## Cs2AgGaF6 (No. 225)
r2SCAN results
remark: doubtful: it includes the strain energy of another functional's geometry
energy of formation: -2.68 eV per atom

## (010)-oriented thenardite-type Ag2SO4 surface, 11.3-Å-thick slab
HSE06@PBE results
calculated band gap: 3.02 eV
experimental value: bulk Ag2SO4 (orthorhombic, Fddd): band gap 3.86 eV (powder, 300 K, UV-vis-NIR diffuse reflectance)

## (110)-oriented ordered In0.25Al0.75 surface (No. 47), 9.6-Å-thick slab
LDA results
work function: 4.13 eV

## MgZnO2 (P4/mmm), (110) surface, 8.5 Å film
PBEsol results
ionization potential: 4.58 eV